crystal  space group  system  functional  result  experiment
C<sub>6</sub>H<sub>6</sub>O<sub>4</sub>  P2<sub>1</sub>  under 2 GPa pressure  r²SCANh  calculated band-gap energy 4.24 eV  -
LaCmBr3Cl3  P-6  +3% uniaxial strain along [11-20]  PBEsol  c lattice constant 4.232 Å; density ρ 5.563 g/cc; average nearest-neighbor distance ⟨d<sub>NN</sub>⟩ 2.930 Å; shortest La–neighbor distance in the first coordination shell 2.884 Å; longest La–neighbour distance in the first coordination sphere 3.180 Å; avg. transverse strain ε<sub>T</sub> -0.748 %  -
Pd<sub>2</sub>TeSe<sub>6</sub>  P-31m  -  optB88-vdW  compression modulus 58 GPa  -
Mg2HgBeTe4  P3m1  -  HSE06  calculated band-gap energy 1.63 eV  -
NbW<sub>4</sub>Mo<sub>2</sub>  Cm  +3% biaxial strain in (001), no Poisson relaxation  r2SCAN  calculated band-gap energy 0.00 eV  -
B20 manganese monogermanide  -  (111) biaxial strain, ε = +1%  r2SCAN  net magnetization 1.29 μ_B/atom  unstrained MnGe (cubic B20 (FeSi type), P213): saturation moment per atom 1 μB (ceramic, high-field magnetisation)
TaPtS4  P2/m  -  rev-vdW-DF2  ΔE<sub>f</sub> -0.70 eV per atom  -
zinc oxide (ZnO)  P3m1  [11-20] axis strained uniaxially by -1.2%  r2SCAN  electron band mass 0.18 m_0  unstrained ZnO (wurtzite, P63mc): electron mass 0.28 m_e (isotropic)